DFT results

Compound & Space group & System & observed & Method & Remark & Result \\
\hline
Sc6N & P-31m, No. 162 & - & - & r²SCAN & - & volume 21.6 Å³ per atom \\
Ga4InHgSe8 & P-42m, No. 111 & biaxial ε∥ = +0.5%, (001) plane & - & HSE & - & density of states within about 0.4 eV of the Fermi level 0.227 states/eV per atom \\
GaInLu2C2O2 & P3m1, No. 156 & - & - & GGA-PBEsol & - & lowest optical phonon at the zone centre (negative if imaginary) 53.57 cm⁻¹ \\
RhCoTiSi & Cmmm, No. 65 & P = 2.5 GPa & - & r²SCAN & - & lattice constant a 5.473 Å; lattice constant b 6.668 Å; lattice constant c 10.94 Å; density 7.916 g/cm³; mean distance to the nearest neighbour 2.540 Å; shortest distance from Si to its first shell of neighbours 2.521 Å \\
ordered Cs0.75Rb0.25I & Im-3m, No. 229 & - & - & PET-MAD-S 1.6 (machine-learned potential) & - & lowest optical phonon at the zone centre (negative if imaginary) 22.77 cm⁻¹ \\
FeSi2 (iron disilicide) & C2/m, No. 12 & - & FeSi2 (β, Cmce): band gap = 0.87 eV (pseudo-direct, approximate) & LDA & - & calculated band gap 0.00 eV \\
Sn2LiCl5 & P1, No. 1 & biaxial ε∥ = +3%, (001) plane & - & r²SCAN-L & - & hole mass (harmonic mean over directions) 1.182 m_e \\
IrSbP & P2_1/c, No. 14 & - & - & HSE & - & shortest distance from Ir to its first shell of neighbours 2.346 Å; longest distance from Ir to its first shell of neighbours 2.823 Å \\
GaMnTa & I4mm, No. 107 & - & - & r²SCAN & - & density of states within about 0.2 eV of the Fermi level 0.693 states/eV per atom; mean Fermi velocity 2.911 10⁵ m/s; spin polarisation near the Fermi level -22.24 %; largest spin moment on one atom 2.672 μB \\
C24H18N6 & P-1, No. 2 & P = 1 GPa & C24H18N6 (P-1) at ambient pressure: volume = 10.20 Å³/atom (298 K, diffraction) & rVV10 & - & volume 9.1 Å³ per atom \\
ZnSnPbTe3 & Imm2, No. 44 & - & - & HSE & doubtful: it includes the strain energy of another functional's geometry & formation energy -0.30 eV per atom \\
Hf4BN3 & Pm-3m, No. 221 & - & - & SevenNet-0 (machine-learned potential) & - & volume 12.2 Å³ per atom \\
PbAg8 & I4/mmm, No. 139 & - & - & HSE & doubtful: the k-mesh, or the interpolation on it, may be too coarse & density of states within about 0.2 eV of the Fermi level 0.197 states/eV per atom \\
SnAlMn & P4/nmm, No. 129 & - & - & PBEsol+DMFT & - & calculated band gap 0.00 eV \\
MnCoPd2Ni8 & P-1 & +0.8% biaxial strain in the (001) plane & - & GGA-PBEsol & - & volume 11.5 Å³ per atom \\
VHf2C2N & Imm2, No. 44 & - & - & PBEsol+DMFT & - & largest lasting moment of a d shell in the paramagnet 0.374 μB; largest instantaneous moment of a d shell 1.819 μB; mass enhancement of the quasiparticles 1.321 \\